{"compound": "Hf2PtSe4Te2", "system": "neutral platinum-on-selenium antisite defect (Pt_Se) (site 3 of 4) in a sheet, calculated in a cell of 27 atoms", "method": "WC", "calculated gap between filled and empty levels [eV]": 0.047}
{"compound": "Ca2RhAl3", "space_group": "R-3m", "method": "mBEEF", "density of states within about 0.4 eV of the Fermi level [states/eV per atom]": 0.478}
{"compound": "CoPt3", "space_group": "Pm-3m", "method": "BEEF-vdW", "density of states within about 0.4 eV of the Fermi level [states/eV per atom]": 1.271, "spin polarisation near the Fermi level [%]": -41.51, "largest spin moment on one atom [μB]": 1.931, "measured": "ordered moment 1.64 μB (for Co, polarized neutron diffraction)"}
{"compound": "InGa5AlSb7", "space_group": "Cm", "system": "Ge substituting for Sb (site 4 of 7), 1 in 21", "method": "r2SCAN", "substitution energy [eV]": 0.6}
{"compound": "trigonal AcScTeO6", "space_group": "P312", "method": "HSE06", "calculated widest gap near the Fermi level [eV]": 4.758, "calculated gap between filled and empty levels [eV]": 4.758}
{"compound": "monoclinic Pd5Se", "space_group": "C2/m", "system": "(100) slab, film thickness 7.7 Å", "method": "OFR2", "work function [eV]": 4.8}
{"compound": "hexagonal Ta2Fe3Co", "space_group": "P63/mmc", "method": "MACE-MPA-0 (machine-learned potential)", "elastic constant C44 [GPa]": 47.64, "Poisson's ratio (Hill average)": 0.351, "longitudinal speed of sound in a polycrystal [km/s]": 4.647, "transverse speed of sound in a polycrystal [km/s]": 2.226, "elastic Debye temperature [K]": 316.5}
{"compound": "monoclinic NaAg2Bi3ZrS8", "space_group": "C2/m", "method": "r²SCAN+rVV10", "remark": "doubtful", "electron effective mass [electron masses]": 0.25}
{"compound": "L10 VIr", "space_group": "P4/mmm", "system": "Cd substituting for Ir, 1 in 16", "method": "r²SCAN+SOC", "density of states within about 0.4 eV of the Fermi level [states/eV per atom]": 0.907}
{"compound": "Sr2Sb2Te", "system": "thin (101)-oriented layer, approximately 12 Å thick, indexed in the ordered unit cell, with Bi on the outermost Sb sites", "method": "LDA", "ionization energy [eV]": 2.8}
{"compound": "rhombohedral tetraaluminium tricarbide", "system": "substitutional rhenium impurity at the aluminum site (Re_Al) (4-fold site), 1 in every 28 substituted", "method": "r2SCAN", "substitution energy [eV]": 4.2}
{"compound": "spinel GeCu2O4", "space_group": "I41/amd", "system": "substitutional cobalt impurity at the copper site (Co_Cu), 1 in every 8 substituted", "method": "r2SCAN", "remark": "not the ground state", "lattice constant a [Å]": 5.605, "lattice constant c [Å]": 9.426, "mean distance from the doped site to its 4 nearest neighbours [Å]": 2.005, "change in volume per atom [%]": -1.853}
{"compound": "In2TeMoO8", "space_group": "Cmmm", "method": "PBEsol", "volume [Å³ per atom]": 13}
{"compound": "trigonal PdNi", "space_group": "P3m1", "system": "(11-20) slab, film thickness 6.6 Å", "method": "PBEsol", "density of states within about 0.2 eV of the Fermi level [states/eV per atom]": 1.606, "spin polarisation near the Fermi level [%]": -65.46, "largest spin moment on one atom [μB]": 0.881}
{"compound": "orthorhombic Ti3Mo13", "space_group": "Amm2", "system": "substitutional vanadium impurity at the molybdenum site (site 6 of 7), 1 in every 26 substituted", "method": "SevenNet-l3i5 (machine-learned potential)", "substitution energy [eV]": 0.0}
{"compound": "tetragonal TiPdAu", "space_group": "I4mm", "system": "(100) slab, film thickness 8.3 Å", "method": "LDA", "density of states within about 0.2 eV of the Fermi level [states/eV per atom]": 1.171}